Simulation summary

When hexagonal TiTaNi<sub>6</sub> (P-6m2, No. 187) is calculated with r2SCAN meta-GGA, the cell volume per atom is 11.7 Å³/atom.

When Hg4Te3Se (P-43m) is calculated with r²SCAN+rVV10, the calculated energy gap is 0.00 eV.

When the rhombohedral CdInSbTe (01-15) surface (R3m, No. 160) is calculated with r2SCAN meta-GGA (remark: may be polar), the surface energy per unit area is 0.49 J/m2.

We ran r²SCAN+rVV10 on the cubic Sc<sub>2</sub>RuAu (331) surface (Fm-3m, No. 225) and found that its surface energy per unit area is 1.81 J/m2.

We ran HSE06 hybrid DFT on hexagonal Na<sub>6</sub>ZnO<sub>4</sub> (P6<sub>3</sub>mc, No. 186) and found that its calculated smallest valence-to-conduction band separation at the same k-point is 3.22 eV.

We ran r2SCAN meta-GGA on monoclinic aluminium tantalate (AlTaO<sub>4</sub>) (P2/c, No. 13) and found that its formation energy from the elements is -3.21 eV per atom.

We ran r²SCAN+rVV10 on the monoclinic AgHg<sub>2</sub>InSe<sub>4</sub> (11-1) surface (Cm, No. 8) and found that its surface energy per unit area is 0.32 J/m2.

We ran HSE06 hybrid DFT on monoclinic TeSeO<sub>4</sub> (Cc, No. 9) and found that its calculated energy gap is 4.18 eV.

We ran r²SCAN+rVV10 on the hexagonal Y<sub>4</sub>SnN<sub>3</sub> (10-12) surface (P6<sub>3</sub>/mmc, No. 194) and found that its work function Φ is 2.97 eV.

When orthorhombic CaLaPd (Cmcm, No. 63) is calculated with r²SCAN+rVV10, the E<sub>form</sub> of the lowest-energy stoichiometric antisite pair is 0.52 eV.

When rock-salt NbC (Fm-3m) is calculated with r2SCAN meta-GGA, the cell volume per atom is 11.3 Å³/atom. As measured, NbC (Fm-3m) has a volume of 11.16 Å³/atom (diffraction).

We ran r2SCAN meta-GGA on orthorhombic Hg<sub>5</sub>O<sub>4</sub>Cl<sub>2</sub> (Ibam, No. 72) and found that its net magnetic moment μ is 0.00 μB/atom.

When Cu2MgSiS4 (Pmn21) is calculated with r2SCAN meta-GGA, the density is 3.43 g/cm3, the formation energy with respect to competing phases is 2 meV per atom and the cohesive energy of the solid is 4.09 eV per atom. When it is measured, the density is 3.392 g/cm³ (orthorhombic, from X-ray cell).

When post-perovskite CaRhO<sub>3</sub> is calculated with r2SCAN meta-GGA, the density is 5.73 g/cm3, the formation energy with respect to competing phases is -24 meV per atom, the cohesive energy of the solid is 5.12 eV per atom and the total DOS at the Fermi energy is 0.29 per eV per atom.

When orthorhombic CdGaON (Pca2<sub>1</sub>, No. 29) is calculated with HSE06 hybrid DFT, the net magnetic moment μ is 0.00 μB/atom.

When double perovskite strontium aluminum tantalate (Fm-3m, No. 225) is calculated with r2SCAN meta-GGA (remark: with most of the surface rearranged), the degree of elongation of the equilibrium particle shape is 1, the degree of flatness of the equilibrium particle shape is 1, the surface energy weighted by Wulff facet area fractions is 1.466 J/m2, the E<sub>form</sub> (5 nm NP) is -3.237 eV per atom and the particle sphericity from the Wulff construction is 0.96.

We ran r2SCAN meta-GGA on orthorhombic Sr<sub>8</sub>PbY<sub>3</sub>Cu<sub>8</sub>Nb<sub>4</sub>O<sub>32</sub> (Immm, No. 71) and found that its maximum on-site magnetic moment is 0.40 Bohr magnetons, its J<sub>s</sub> is 0.00 T and its magnitude of the spin polarization at the Fermi level is 0.00 %.

We ran Slack's formula on r²SCAN's elastic constants on orthorhombic La<sub>3</sub>AlO<sub>6</sub> (Cmc2<sub>1</sub>, No. 36) and found that its Slack-model lattice thermal conductivity κ<sub>L</sub> at room temperature is 2.9 W/m-K.

When the tetragonal RaAg<sub>2</sub>GeS<sub>4</sub> (001) surface (I-42m, No. 121) is calculated with the study of adsorption in HSE06+D4 (starting from r²SCAN+rVV10's structures), the ΔE<sub>ads</sub>(CO) at the HSE06-D4 level is -0.35 eV.

We ran r2SCAN meta-GGA on cubic silver(I) molybdate and found that its calculated energy gap is 2.42 eV. Experimentally, it has an optical gap of 3.38 eV (the highest of five samples, the lowest being 3.30 eV, at an unstated temperature, by diffuse reflectance, on a powder).

When NbS3 (P21/m) is calculated with r²SCAN+D4, the net magnetic moment μ is 0.00 μB/atom.

When NaCuZrSe3 (Pnma) is calculated with HSE06 hybrid DFT, the calculated energy gap is 1.03 eV. In the lab, it shows an optical gap of 1.0 eV (at an unstated temperature, by diffuse reflectance, on a powder).

When α-SnO (P4/nmm) (no spin) is calculated with r2SCAN meta-GGA, the formation energy from the elements is -1.36 eV per atom. Experiment gives SnO (P4/nmm) a formation enthalpy of -280.7 kJ/mol (298 K).

When rhombohedral ScTiO<sub>3</sub> (R-3, No. 148) is calculated with r²SCAN+U, the cell volume per atom is 11.2 Å³/atom.